Al₈In₂P₅Sb₄As (space group Cm) by PBE → average volume per atom 25.6 A^3/atom
ordered Sb₂Se₀.₅Te₂.₅ (space group C2/m) by PBEsol → average volume per atom 30.6 A^3/atom
Co₂RhRu (space group P4/mmm) by PBE → average volume per atom 12.4 A^3/atom
BiTaS2Se2 (space group Cm) by PBE+D3(BJ) → average volume per atom 23.7 A^3/atom
Ag₂P₂Te₅S (space group C2) by PBE → average volume per atom 29.1 A^3/atom
ZrTi2N3 (space group Immm) by PBE → average volume per atom 10.5 A^3/atom
TmMg₃ (space group Pm3̄m) by r2SCAN → average volume per atom 25.8 A^3/atom
L12 ScIn3 (space group Pm-3m) by MACE-MPA-0 (machine-learned potential) → average volume per atom 23.3 A^3/atom [lab value: volume = 22.18 Å³/atom (diffraction)]